Computed values

Q: What does PET-OMat-S (machine-learned potential) give for MgCu2In2S5 (space group P1) (P1 order)?
A: The formation energy from the elements is -0.65 eV per atom.

Q: What does PET-OMat-S (machine-learned potential) give for WV2O6 (space group P42/mnm) (+1.5% uniaxial strain along [100])?
A: The V/N is 11.3 Å3/atom.
Experiment gives unstrained WV2O6 (P42/mnm) a volume of 10.54 Å³/atom (diffraction).

Q: What does r2SCAN give for Ge4SiC3 (space group P-6m2)?
A: The calculated bandgap energy is 0.40 eV.

Task: estimate the PBEsol result for B5P2Bi2Sb (space group R3m) ((11-20) biaxial strain, ε = -1.2%).
Answer: V/N 15.8 Å3/atom

Q: What does r2SCAN give for ordered Ta0.5Nb0.5N (space group Pc) (remark: doubtful)?
A: The electron effective mass m* is 0.48 m_0.

Task: estimate the MACE-MPA-0 (machine-learned potential) result for InCdBi (space group Pnma).
Answer: Hill shear modulus 3.84 GPa, E_VRH 11.11 GPa, VRH Poisson's ratio 0.446, longitudinal sound velocity vl (polycrystalline) 2.177 km s⁻¹, transverse wave speed cT in a polycrystalline solid 0.678 km s⁻¹ and Debye temperature from elastic constants 74.95 K

Task: estimate the PBEsol result for SrCaFeGeO6 (space group I-4m2).
Answer: density of states within about 0.4 eV of the Fermi energy 0.352 states/eV per atom and maximum local spin moment 2.774 Bohr magnetons

Task: estimate the WC result for MnNi6Ga (space group P-6m2).
Answer: calculated bandgap energy 0.00 eV

Task: estimate the MACE-MPA-0 (machine-learned potential) result for ordered Ba0.5Sr0.5Cd (space group R3m).
Answer: V/N 43.0 Å3/atom

Q: What does rev-vdW-DF2 give for Sb2Si3S9 (space group P63/m) ((0001) biaxial strain, ε∥ = +2%, ε⊥ = 0)?
A: The electron effective mass m* is 0.81 m_0.

Task: estimate the r2SCAN result for Ti2VNi3 (space group R-3m) (-1% uniaxial deformation along [1-100]).
Answer: average transverse strain 0.268 %

Task: estimate the LDA result for Cr2Pd3Pt5 (space group Pm) (FM state).
Answer: density of states within about 0.2 eV of the Fermi energy 1.485 states/eV per atom, electron spin polarization in an energy window around EF 20.04 % and maximum local spin moment 2.104 Bohr magnetons